tetragonal Sr3TiFe2O9 (P4/mmm, no. 123); rSCAN; theoretical band gap: 0.00 eV
tetragonal Y2PdAu3Ga4 (P-4m2, no. 115); r2SCAN+rVV10; density of states within about 0.2 eV of the Fermi level: 0.440 states/eV per atom
orthorhombic sodium tellurate(VI) (Cmcm, no. 63); PBEsol (remark: doubtful); hole mass (harmonic mean over directions): 3.163 m_e
UFe2Ge2 (I4/mmm); LDA; magnetic moment: 0.09 μB/atom
BaAg2GeS3Se (P21), -3% biaxial strain in the (100) plane; HSE06; lattice constant a: 7.477 Å; lattice constant b: 6.603 Å; lattice constant c: 7.936 Å; density: 5.093 g/cm³; mean distance to the nearest neighbour: 2.408 Å; shortest distance from Se to its first shell of neighbours: 2.350 Å
Al4SnC2Se (P-6m2); LDA; density of states within about 0.2 eV of the Fermi level: 0.152 states/eV per atom
Fe9Ge (C2/m), +0.8% uniaxial strain along [001]; PBEsol; magnetic moment: 2.00 μB/atom
trigonal Pb2SnSSe2 (P-3m1, no. 164); mBEEF (remark: doubtful); electron effective mass: 0.14 m_e
tetragonal MgSc2Ir (P4/mmm, no. 123), -0.5% (110) biaxial strain; LDA (VWN); density of states within about 0.2 eV of the Fermi level: 0.658 states/eV per atom; mean Fermi velocity: 3.702 10⁵ m/s
Sc3Y2Ga2N7 (R3m), +2.4% biaxial strain in the (0001) plane; r2SCAN; lattice constant a: 3.315 Å; lattice constant c: 53.82 Å; density: 5.351 g/cm³; mean distance to the nearest neighbour: 2.282 Å; shortest distance from Y to its first shell of neighbours: 2.370 Å; longest distance from Y to its first shell of neighbours: 2.400 Å
monoclinic MnNi10 (C2/m, no. 12); PBEsol; lattice constant a: 12.55 Å; lattice constant b: 3.479 Å; lattice constant c: 5.501 Å; density: 9.197 g/cm³; mean distance to the nearest neighbour: 2.440 Å; β of the conventional cell: 105.2 °
tetragonal W5Mo4Fe (P4/mmm, no. 123); MS-PBEl (remark: doubtful: it includes the strain energy of another functional's geometry); formation energy: 0.03 eV/atom
monoclinic MoSbO5 (C2/c, no. 15), pressurized to 4 GPa; r2SCAN; volume: 11.8 Å³/atom
monoclinic FeCo4Ni8 (C2/m, no. 12), pressurized to 8 GPa; HSE06; density of states within about 0.4 eV of the Fermi level: 0.335 states/eV per atom; spin polarisation near the Fermi level: -39.92 %; largest spin moment on one atom: 3.269 μB
trigonal BaBe2ZnB2O6F2 (P-3, no. 147), pressurized to 8 GPa; r2SCAN (remark: doubtful); hole mass (harmonic mean over directions): 2.203 m_e
triclinic C2H7N3O2 (P-1, no. 2), pressurized to 3 GPa; r2SCAN+D3(BJ) (remark: doubtful: two programs disagree under rVV10); lattice constant c: 8.207 Å [experiment: C2H7N3O2 (P-1): a = 4.345, b = 6.295, c = 8.543 Å (single crystal, 293 K, single-crystal X-ray diffraction, on the paper's own axes)]